First-principles data

| formula | symmetry | system | theory | remark | result | experiment |
|---|---|---|---|---|---|---|
| indium aluminum nitride (InAlN$_{2}$) | P3m1 | - | DFT (PBE) | - | calculated widest gap near the Fermi level 0.357 eV; calculated gap between filled and empty levels 0.357 eV | Al0.5In0.5N (alloy, wurtzite, P63mc): optical gap = 2.56 eV (film, sputtered on sapphire, degenerate n-type 10^20-10^21 cm-3, Burstein-Moss shifted) |
| rutile-type silica | - | - | PBE+D3(BJ) | - | calculated widest gap near the Fermi level 5.122 eV; calculated gap between filled and empty levels 5.122 eV | optical gap = 8.75 eV (single crystal, 290 K, optical absorption threshold) |
| B$_{2}$AlAsSb$_{2}$ | P3m1 | neutral As interstitial, supercell of 24 atoms | DFT (PBEsol) | - | calculated widest gap near the Fermi level 0.265 eV; calculated gap between filled and empty levels 0.000 eV | - |
| barium hexaboride | R$\bar{3}$m | +3% biaxial strain in the (111) plane | B3LYP | - | calculated widest gap near the Fermi level 0.943 eV; calculated gap between filled and empty levels 0.943 eV | - |
| indium aluminum oxide (InAlO$_{3}$) | R3c | Si atom occupying an Al lattice site, sublattice concentration 1/8 | PBE+D3(BJ) | - | calculated widest gap near the Fermi level 2.281 eV; calculated gap between filled and empty levels 0.000 eV | - |
| AlIn$_{2}$PAs$_{2}$ | Cm | neutral As on the In site, supercell of 30 atoms | PBE0@PBE | - | calculated widest gap near the Fermi level 1.783 eV; calculated gap between filled and empty levels 1.783 eV | - |
| Ge$_{2}$SiN$_{4}$ | Cc | neutral Ge on the Si site, supercell of 28 atoms | DFT-LDA | - | calculated widest gap near the Fermi level 2.241 eV; calculated gap between filled and empty levels 2.241 eV | - |
| sodium chromium disulfide | R$\bar{3}$m | -3% biaxial strain in the (0001) plane | WC | - | calculated widest gap near the Fermi level 0.777 eV; calculated gap between filled and empty levels 0.777 eV | - |
| W3MoS8 | P-6m2 | neutral Mo interstitial, 48-atom cell | PBE+D3(BJ) | doubtful | calculated widest gap near the Fermi level 0.211 eV | Mo0.25W0.75S2 (alloy, P63/mmc): band gap = 2.27 eV (1 layer, 300 K, scanning tunnelling spectroscopy) |
| CdSrPI | Pmm2 | - | HSE06@PBE | - | calculated widest gap near the Fermi level 1.744 eV; calculated gap between filled and empty levels 1.744 eV | - |
| GeSiN$_{2}$O | P2$_{1}$ | - | PBEsol0 | - | calculated widest gap near the Fermi level 6.079 eV; calculated gap between filled and empty levels 6.079 eV | - |
| trirutile-type magnesium tantalate | - | Nb atom occupying a Ta lattice site, sublattice concentration 1/8 | DFT (PBE) | - | calculated widest gap near the Fermi level 2.709 eV; calculated gap between filled and empty levels 2.709 eV | MgTa2O6 (P42/mnm): optical gap = 4.28 eV (at an unstated temperature, from the absorption edge in transmission, on a single crystal) |
| NiS2O8 | R3 | Cl substituting for O (site 4 of 8), 1 in 24 | HSEsol | - | calculated widest gap near the Fermi level 0.756 eV; calculated gap between filled and empty levels 0.756 eV; net spin moment of the cell 1 μB; largest spin moment on one atom 1.136 μB | - |
| magnesium cadmium zinc telluride (MgCdZnTe$_{3}$) | P3m1 | Ga atom occupying a Zn lattice site, sublattice concentration 1/4 | DFT (PBE) | doubtful: the moment doesn't fit the electron count, so bands are partly filled on this k-mesh | calculated widest gap near the Fermi level 0.336 eV; calculated gap between filled and empty levels 0.000 eV | - |
| SnSi$_{4}$Ge$_{5}$ | Cm | Ga atom occupying a Si lattice site (site 4 of 4), sublattice concentration 1/12 | DFT (PBEsol) | - | calculated widest gap near the Fermi level 0.252 eV; calculated gap between filled and empty levels 0.000 eV | - |
| bismuth oxyselenide | I4/mmm | - | HSE03 | - | calculated widest gap near the Fermi level 0.986 eV; calculated gap between filled and empty levels 0.986 eV | - |
| AlCuSSe | Cm | neutral vacancy on the S sublattice, -2.25% biaxial strain in the (11$\bar{2}$0) plane of the ordered structure, 36-atom supercell | r2SCAN0 | - | calculated widest gap near the Fermi level 2.460 eV; calculated gap between filled and empty levels 2.460 eV | - |
| Pb$_{2}$STe | R$\bar{3}$m | neutral vacancy on the Te sublattice, supercell of 28 atoms | DFT (PBE) | - | calculated widest gap near the Fermi level 0.439 eV; calculated gap between filled and empty levels 0.306 eV | - |
| ZrHfSi$_{2}$O$_{8}$ | I$\bar{4}$m2 | - | PBEsol+U | - | calculated widest gap near the Fermi level 4.464 eV; calculated gap between filled and empty levels 4.464 eV | - |
| α-lithium antimonide | - | neutral Sb interstitial, supercell of 24 atoms | DFT (PBEsol) | - | calculated widest gap near the Fermi level 0.421 eV; calculated gap between filled and empty levels 0.000 eV | Li3Sb (hexagonal, P63/mmc): band gap = 1.0 eV (n-type) |
| Ge$_{2}$Si | Imma | neutral Ge on the Si site, supercell of 30 atoms | hybrid DFT (HSE06) | - | calculated widest gap near the Fermi level 1.004 eV; calculated gap between filled and empty levels 1.004 eV | - |
| magnesium zinc oxide (MgZnO$_{2}$) | P$\bar{4}$m2 | neutral vacancy on the Zn sublattice, supercell of 32 atoms | r2SCAN+D4 | - | calculated widest gap near the Fermi level 2.651 eV; calculated gap between filled and empty levels 0.000 eV | Mg0.5Zn0.5O (alloy): band gap = 4.5 eV (film) |
| Sn$_{2}$GeS$_{2}$Se$_{4}$ | - | 2D sheet | PBE+D3(BJ) | - | calculated widest gap near the Fermi level 0.412 eV; calculated gap between filled and empty levels 0.412 eV | - |
| GeSiO4 | Cmmm | under +2% of biaxial strain in the (001) plane ({001} on the underlying tetragonal axes) | DFT (PBE) | - | calculated widest gap near the Fermi level 2.851 eV; calculated gap between filled and empty levels 2.851 eV | - |